Relaxed structures from a DFT study of F on N's site in Si2CN4 (Aea2)

They can include metastable forms and reference structures, such as a clean host or a free molecule. Learned potentials proposed many of the starting structures, and made any amorphous part.

A periodic cell (C12FN47Si24, charge -4), relaxed in r2SCAN with forces of up to 0.25 eV/Å left:
84
Lattice="10.9346 0 0 5.4673 -6.963 -7.2743 5.4673 6.963 -7.2743" pbc="T T T"
C 16.389 0.058 -14.142
N 14.261 1.135 -12.16
C 14.042 -0.039 -11.983
N 19.269 -1.14 -11.949
C 19.161 0.061 -11.943
N 19.015 1.257 -11.901
N 13.828 -1.217 -11.762
Si 11.712 2.552 -10.396
Si 7.655 -4.072 -9.659
Si 13.121 -4.094 -9.651
Si 10.401 -2.687 -9.696
Si 16.952 2.831 -9.689
Si 14.22 4.176 -9.741
Si 15.901 -2.852 -9.631
N 10.746 -1.079 -9.589
Si 8.665 4.283 -9.64
N 16.21 -1.183 -9.478
C 16.402 0.003 -9.493
N 16.593 1.194 -9.46
N 12.938 3.307 -9.065
N 11.611 -3.722 -8.939
N 14.372 -3.171 -8.889
N 8.903 -3.145 -8.932
N 7.512 3.17 -8.903
N 15.721 3.768 -8.948
N 10.117 4.303 -8.882
N 17.138 -3.701 -8.838
C 10.777 -0.286 -8.594
N 16.303 -5.888 -7.844
N 10.803 0.494 -7.699
Si 13.043 2.892 -7.413
Si 11.484 -4.091 -7.274
Si 15.85 4.123 -7.273
Si 10.331 4.27 -7.266
Si 8.694 -2.867 -7.246
Si 14.275 -2.774 -7.197
Si 7.652 2.79 -7.232
N 11.215 -5.747 -7.055
Si 5.966 -4.375 -7.094
C 13.726 0.08 -7.113
N 13.571 1.277 -7.144
N 13.94 -1.11 -7.025
C 8.09 -0.053 -6.976
N 5.311 5.751 -7.036
N 8.235 -1.251 -6.947
N 7.856 1.132 -6.93
N 14.312 3.8 -6.559
N 10.651 5.867 -6.629
N 7.576 -3.928 -6.51
N 12.977 -3.687 -6.499
N 10.255 -3.155 -6.53
N 6.123 3.17 -6.488
N 11.604 3.297 -6.537
N 15.726 -3.24 -6.41
N 8.866 3.732 -6.45
F 5.879 -5.356 -5.613
Si 10.454 -2.775 -4.867
Si 11.479 2.877 -4.875
Si 14.184 4.183 -4.879
Si 7.839 -4.339 -4.791
Si 13.172 -4.061 -4.826
Si 5.964 2.827 -4.804
Si 8.725 4.127 -4.794
N 10.89 -1.155 -4.687
C 11.037 0.04 -4.693
Si 5.025 -2.906 -4.639
N 5.287 -1.176 -4.627
C 5.444 0.011 -4.578
N 11.201 1.23 -4.594
N 5.579 1.218 -4.491
N 11.642 -3.763 -4.087
N 3.366 -3.065 -4.052
N 8.966 -3.115 -4.13
N 7.488 3.185 -4.057
N 12.963 3.265 -4.079
N 4.753 3.828 -4.102
N 10.236 3.744 -4.041
N 2.372 -1.145 -2.32
C 2.496 0.055 -2.282
N 8.558 -1.108 -2.219
C 8.257 0.057 -2.208
N 2.618 1.259 -2.209
N 7.966 1.226 -2.145
C 10.799 -0.068 -0.168

A periodic cell (C12FN47Si24, charge -3, atomic moments summing to 0.5 μB), relaxed in r2SCAN with forces of up to 0.22 eV/Å left:
84
Lattice="10.9346 0 0 5.4673 -6.963 -7.2743 5.4673 6.963 -7.2743" pbc="T T T"
C 16.388 0.006 -14.32
F 11.336 1.713 -12.721
N 14.085 1.187 -12.022
N 19.189 -1.201 -11.895
C 13.978 -0.006 -11.92
C 19.103 0.004 -11.913
N 18.99 1.202 -11.881
N 13.866 -1.212 -11.755
Si 11.565 2.893 -10.1
Si 13.113 -4.092 -9.658
Si 10.371 -2.703 -9.651
Si 16.935 2.786 -9.655
Si 14.25 4.224 -9.697
Si 7.652 -4.135 -9.614
Si 15.905 -2.881 -9.617
Si 8.733 4.132 -9.646
N 16.235 -1.219 -9.457
N 10.621 -1.079 -9.396
C 16.407 -0.03 -9.428
C 10.971 0.098 -9.415
N 11.288 1.256 -9.373
N 16.581 1.162 -9.342
N 12.936 3.423 -8.965
N 11.617 -3.671 -8.919
N 8.886 -3.169 -8.894
N 14.367 -3.196 -8.902
N 7.51 3.137 -8.897
N 10.241 3.812 -8.934
N 15.728 3.754 -8.905
N 17.122 -3.761 -8.823
N 16.299 -5.885 -7.67
Si 13.093 2.884 -7.353
Si 11.458 -4.115 -7.265
Si 10.39 4.133 -7.288
C 16.27 6.89 -7.307
Si 8.684 -2.889 -7.195
Si 14.222 -2.808 -7.219
C 13.631 0.031 -7.167
N 13.491 1.232 -7.192
Si 7.675 2.789 -7.221
Si 15.874 4.109 -7.231
N 11.129 -5.77 -7.112
Si 5.946 -4.331 -7.054
N 13.769 -1.167 -7.109
C 8.179 -0.046 -6.961
N 8.314 -1.241 -6.912
N 8.044 1.157 -6.948
N 5.312 5.729 -6.946
N 10.722 5.782 -6.931
N 7.533 -3.891 -6.45
N 12.957 -3.755 -6.494
N 10.239 -3.196 -6.49
N 6.154 3.145 -6.468
N 11.625 3.202 -6.493
N 14.349 3.749 -6.496
N 8.894 3.755 -6.47
N 15.686 -3.193 -6.447
Si 13.143 -4.113 -4.816
Si 10.419 -2.843 -4.819
N 4.792 -0.963 -4.806
Si 11.491 2.813 -4.823
Si 5.987 2.855 -4.774
Si 8.761 4.147 -4.796
Si 14.185 4.146 -4.827
Si 7.648 -4.284 -4.674
Si 4.99 -2.726 -4.708
N 10.953 -1.232 -4.643
C 11.042 -0.032 -4.643
C 5.204 0.148 -4.628
N 11.144 1.171 -4.597
N 5.629 1.27 -4.391
N 11.604 -3.853 -4.063
N 3.337 -3.113 -4.058
N 8.921 -3.099 -4.077
N 7.515 3.212 -4.058
N 4.775 3.874 -4.065
N 12.992 3.172 -4.044
N 10.263 3.729 -4.036
N 8.677 -1.055 -2.16
C 8.284 0.084 -2.163
N 2.771 -1.211 -2.064
C 2.692 -0.009 -2.135
N 2.613 1.197 -2.149
N 7.9 1.225 -2.111

A periodic cell (C12FN47Si24, charge +2), relaxed in r2SCAN with forces of up to 0.33 eV/Å left:
84
Lattice="10.9346 0 0 5.4673 -6.963 -7.2743 5.4673 6.963 -7.2743" pbc="T T T"
C 16.403 -0.006 -14.325
C 10.763 -0.204 -13.769
F 10.833 0.931 -13.271
C 13.67 0.011 -11.958
N 13.544 1.212 -11.972
N 13.751 -1.191 -11.915
N 19.315 -1.2 -11.901
C 19.121 -0.008 -11.894
N 18.977 1.188 -11.857
Si 15.836 -2.743 -9.764
Si 7.689 -4.177 -9.72
Si 13.173 -4.15 -9.72
Si 10.438 -2.841 -9.727
Si 11.474 2.796 -9.714
Si 16.951 2.828 -9.74
Si 8.741 4.135 -9.707
Si 14.19 4.162 -9.715
C 10.949 -0.026 -9.469
C 16.369 0.041 -9.462
N 11.123 1.166 -9.473
N 16.498 1.234 -9.455
N 10.77 -1.218 -9.415
N 16.241 -1.158 -9.388
N 11.65 -3.819 -8.982
N 17.101 -3.686 -8.98
N 8.928 -3.236 -8.978
N 14.358 -3.13 -8.976
N 7.519 3.164 -8.967
N 12.992 3.167 -8.971
N 10.259 3.773 -8.971
N 15.727 3.799 -8.978
Si 11.495 -4.172 -7.302
Si 6.134 -3.518 -7.34
Si 8.838 -2.799 -7.325
Si 14.158 -2.796 -7.302
Si 7.697 2.798 -7.299
Si 13.109 2.798 -7.296
Si 15.827 3.928 -7.307
Si 10.411 4.145 -7.298
N 8.308 -1.22 -7.109
C 8.195 -0.016 -7.097
N 11.09 -5.773 -7.002
N 13.788 -1.198 -6.98
C 13.656 0 -7.035
N 8.044 1.174 -7.029
N 13.53 1.195 -7.021
N 16.172 5.72 -6.983
N 10.775 5.764 -7.031
N 13.016 -3.832 -6.553
N 10.307 -3.154 -6.553
N 8.889 3.787 -6.559
N 7.562 -3.735 -6.545
N 15.709 -3.119 -6.52
N 6.17 3.154 -6.54
N 11.614 3.163 -6.541
N 14.342 3.761 -6.533
Si 7.7 -4.12 -4.851
Si 13.149 -4.144 -4.867
Si 10.426 -2.794 -4.873
Si 11.453 2.821 -4.864
Si 8.722 4.151 -4.889
Si 4.944 -2.805 -4.805
Si 6.018 2.802 -4.849
Si 14.192 4.123 -4.847
N 5.372 -1.204 -4.571
N 10.779 -1.173 -4.603
C 5.489 -0.004 -4.603
C 10.908 0.025 -4.611
N 5.611 1.192 -4.581
N 11.027 1.224 -4.55
N 6.167 -3.815 -4.126
N 11.636 -3.77 -4.128
N 3.428 -3.176 -4.111
N 8.902 -3.143 -4.117
N 12.986 3.139 -4.114
N 7.535 3.159 -4.123
N 4.8 3.801 -4.138
N 10.253 3.848 -4.146
N 2.902 -1.202 -2.167
C 2.665 -0.023 -2.169
C 8.243 0.009 -2.177
N 8.145 1.21 -2.151
N 8.365 -1.19 -2.115
N 2.393 1.153 -2.089
